Computed values

* silver iodide (AgI) (F-43m), +3% biaxial strain parallel to (001), zero out-of-plane strain: PBE (remark: without LO-TO splitting) highest zone-center phonon frequency 75 cm-1; vs measured: AgI (P63mc): highest zone-centre phonon 112 cm⁻¹ (nanostructure, Raman scattering)
* Rb2PNO6 (Pm): SevenNet-0 (machine-learned potential) (remark: without LO-TO splitting) highest zone-center phonon frequency 1312 cm-1
* La2MnFeO6 (P4/mmm): CHGNet 0.3.0 (machine-learned potential) (remark: without LO-TO splitting) highest zone-center phonon frequency 563 cm-1
* TiSi (Cmmm), +1% uniaxial strain along [010]: MACE-MPA-0 (machine-learned potential) (remark: without LO-TO splitting) highest zone-center phonon frequency 378 cm-1
* TaSi3Ge4 (P-4m2): GFN1-xTB (tight binding) (remark: without LO-TO splitting) highest zone-center phonon frequency 346 cm-1
* In2SeS, sheet, -2% biaxial strain in its plane: SevenNet-0 (machine-learned potential) (remark: without LO-TO splitting) highest zone-center phonon frequency 279 cm-1
* WTiO4 (Cmmm): MACE-MPA-0 (machine-learned potential) (remark: doubtful: it relaxed to a cell whose proportions differ from the given one's by over 8%; without LO-TO splitting) highest zone-center phonon frequency 667 cm-1
* cubic barium stannate, under uniaxial strain of +1% in the [111] direction: vdW-DF2 (remark: without LO-TO splitting) highest zone-center phonon frequency 522 cm-1; vs measured: BaSnO3 (cubic perovskite, Pm-3m): highest zone-centre phonon 723 cm⁻¹ (single crystal, LO3 mode, flux-grown, far-IR spectroscopy)